C4CaO4(1 1 0) surface (space group I41/amd), 4.9-Å-thick slab | r2SCAN | IP 7.08 eV
ordered AgGa0.5Al0.5Se2 (space group I-4) | r2SCAN | a-axis lattice constant 6.008 angstrom | unit-cell edge length c 10.95 angstrom
SbSiTe2Y4 (space group P2/m) | PET-OMat-S (machine-learned potential) | bulk elastic modulus 58 GPa
2H-NbS2, phosphorus on the sulfur site (P_S), 25% P doping | r2SCAN+rVV10 | electronic DOS in a window of about ±0.4 eV centered on the Fermi energy 0.492 states/eV per atom
Hf3Ni2Si4 (space group C2/m), germanium on the silicon site (Ge_Si) (3-fold site), sublattice concentration 1/12 | optB88-vdW (remark: doubtful: it includes the strain energy of another functional's geometry) | substitution energy 0.50 eV
ordered In0.8Ga0.2P(1 0 0) surface (space group I-4m2), 8.2-Å-thick slab | PBEsol | electron affinity χ 4.04 eV
Cd2Pb2Se5Sn (space group R-3m) | LDA (remark: doubtful: it includes the strain energy of another functional's geometry) | ΔEf -0.50 eV atom⁻¹
SnSi4CGe4 (space group I-4m2) | rVV10 | electronic DOS in a window of about ±0.4 eV centered on the Fermi energy 0.157 states/eV per atom
chalcopyrite CuAlSe2 (space group I-42d), Te substituting for Cu, 1 in 8 | r2SCAN | a-axis lattice constant 5.664 angstrom | unit-cell edge length c 11.15 angstrom | average nearest-neighbor distance at the 4-coordinate dopant site 2.708 angstrom | per-atom volume change ΔV/V0 3.537 %
rock-salt AgF(0 0 1) surface, 4.9-Å-thick slab | PBEsol | electron affinity χ 5.68 eV
BeCsF3(0 0 1) surface (space group P212121), 6.5-Å-thick slab | r2SCAN | IP 7.49 eV
TiNiSi-type AlPdY | PBEsol | computed Eg 0.00 eV
orthorhombic perovskite CoF3Na(1 0 0) surface, 5.6-Å-thick slab | HSEsol (remark: not the ground state) | computed Eg 4.51 eV
InMg3Zn (space group C2/m), neutral magnesium vacancy (V_Mg) (next to 3 In, 7 Mg and 3 Zn), 30-site supercell, all Δμ = 0 relative to the elemental phases | r2SCAN | energy of formation 0.70 eV
FeNiTe (space group P-3m1) | LDA | electronic DOS in a window of about ±0.2 eV centered on the Fermi energy 0.742 states/eV per atom | spin polarization ratio near the Fermi energy -13.07 % | modulus of rigidity (Hill average) 23.84 GPa | aggregate Young's modulus Y (VRH) 63.71 GPa | C11 174.2 GPa | C12 114.8 GPa
Mg2N3Ta(0 1 0) surface (space group C2/m), 13.9-Å-thick slab | HISS+SOC | electron affinity χ 3.66 eV
Cd5ZnSe6 (space group P1) | WC | computed largest energy gap near the Fermi level 0.479 eV | computed energy separation between the highest filled and lowest empty states 0.479 eV
CoGaTi2 (space group P4/mmm) | PBEsol | θD^el 388.9 K
Ni3Sc2Ti (space group P63/mmc) | PBEsol+DMFT | maximum long-time d-shell magnetic moment in the paramagnetic phase 0.184 μB | maximum equal-time d-shell moment 1.660 μB | mass enhancement m*/m 1.175
Pt2S2Se4Ti (space group P-3m1), neutral platinum-on-titanium antisite defect (Pt_Ti), 36 atoms per supercell | r2SCAN+D3(BJ) (remark: doubtful: the average over energy may be far from the value at the Fermi level itself, and can even change the other way) | electronic DOS in a window of about ±0.4 eV centered on the Fermi energy 0.254 states/eV per atom
HfSb4Ta4 (space group I4/m) | r2SCAN | volume per atom 21.5 Å³ per atom
CoNi2Si4Ti2(11-20) surface (space group P3m1), 3.8-Å-thick slab | r2SCAN+rVV10 | computed Eg 0.00 eV
rock-salt InAs (space group Fm-3m), P substituting for As, 1 in 16 | HISS | electronic DOS in a window of about ±0.4 eV centered on the Fermi energy 0.444 states/eV per atom
B2 AlRu | HSE06 | computed Eg 0.00 eV; vs measured: band gap = 0 eV (metallic, no gap)
Ir9ScTi2 (space group P4/mmm) | PET-MAD-S 1.6 (machine-learned potential) | C44 200.9 GPa | polycrystalline Poisson's ratio ν (Hill average) 0.243
BHf3Ni2Rh3 (space group P-62m) | r2SCAN | a-axis lattice constant 6.912 angstrom | unit-cell edge length c 3.071 angstrom
TiW6 (space group R-3m), tantalum on the titanium site (Ta_Ti), sublattice concentration 1/4 | r2SCAN (remark: doubtful) | substitution energy 0.08 eV
Pd4Te(0 1 0) surface (space group Fdd2), 9.9-Å-thick slab | r2SCAN | E_vac − EF 4.54 eV
Ca3InNSb2 (space group Immm), neutral antimony-on-indium antisite defect (Sb_In), 35-site supercell, all Δμ = 0 relative to the elemental phases | OFR2 (remark: doubtful: it includes the strain energy of another functional's geometry) | energy of formation 0.53 eV
GeInS4Y (space group P21), neutral indium-on-yttrium antisite defect (In_Y), 28 atoms per supercell | PBEsol | computed largest energy gap near the Fermi level 0.889 eV | computed energy separation between the highest filled and lowest empty states 0.889 eV
O4SrY2 (space group Fd-3m) | MACE-MPA-0 (machine-learned potential) | ΔEf -3.47 eV atom⁻¹
YbIn3 (space group Pm-3m) | LDA | electronic DOS in a window of about ±0.2 eV centered on the Fermi energy 0.448 states/eV per atom | Fermi-surface average of vF 9.609 10⁵ m/s